Computed values

Crystal, Symmetry, Case, Method, Remark, Result, measured
trigonal Ge2As2Te5, No. 164, +3% uniaxial strain along [11-20], LDA, doubtful: the gap is so narrow that the bands may be inverted, hole mass (harmonic mean over directions) 0.102 m_e, -
Ba3SrMn2O6, Cc, -, PBE+U, -, lattice constant a 5.949 Å; lattice constant b 11.51 Å; lattice constant c 12.61 Å; β of the conventional cell 94.10 °, -
CsRbO, F-43m, -1% biaxial strain in the (001) plane, PBE, -, volume 29.0 Å³/atom, -
lonsdaleite (carbon), -, -, GFN1-xTB (tight binding), without LO-TO splitting, highest zone-center phonon 1330 cm-1, "C (diamond, Fd-3m): highest zone-centre phonon 1333 cm⁻¹ (single crystal, confocal micro-Raman)"